Computed values

Rh3NiAl4 (P4/mmm, #123) by r2SCAN meta-GGA => volume per atom 13 Å3/atom
rutile VO2, under biaxial strain of +1.5% in the (110) plane by SevenNet-0 (machine-learned potential) => volume per atom 11 Å3/atom [experiment: unstrained VO2 (P42/mnm): volume 9.77 Å³/atom (diffraction)]
AlGe2Sb (I-42d, #122) by SevenNet-l3i5 (machine-learned potential) => volume per atom 27 Å3/atom
KAgO2 (Cmcm, #63) by MACE-MPA-0 (machine-learned potential) => volume per atom 20 Å3/atom
CsRb3N6I2 (P4) by HSE06 hybrid DFT => volume per atom 28 Å3/atom
HfWN (P31m, #157) by r2SCAN+rVV10 => volume per atom 13 Å3/atom
Ti6PdPt (Pm-3, #200) by optB86b-vdW => volume per atom 16 Å3/atom
VNb3CN3 (P3m1) by HSE06 hybrid DFT => volume per atom 10 Å3/atom
Si7C (P-4m2, #115), under biaxial strain of -0.8% in the (110) plane by mBEEF => volume per atom 17 Å3/atom
Cu2In (Fd-3m, #227) by HISS => volume per atom 15 Å3/atom
CsO4I (I41/amd, #141) by sX-LDA => volume per atom 20 Å3/atom [experiment: CsO4I (Pnma): volume 21.20 Å³/atom (diffraction)]
B2 TiAl (Pm-3m, #221) by r2SCAN meta-GGA => volume per atom 16 Å3/atom
monoclinic Ba2BiSbO6 by HSE06 hybrid DFT => volume per atom 16 Å3/atom [experiment: volume 15.54 Å³/atom (diffraction)]
ZnPd3 (I4/mmm) by DFT (PBEsol) => volume per atom 14 Å3/atom
Sr2Ru4Si3Ge (Amm2, #38) by MACE-MPA-0 (machine-learned potential) => volume per atom 19 Å3/atom
LuSc3S4F4 (I4mm, #107) by r2SCAN+SOC => volume per atom 14 Å3/atom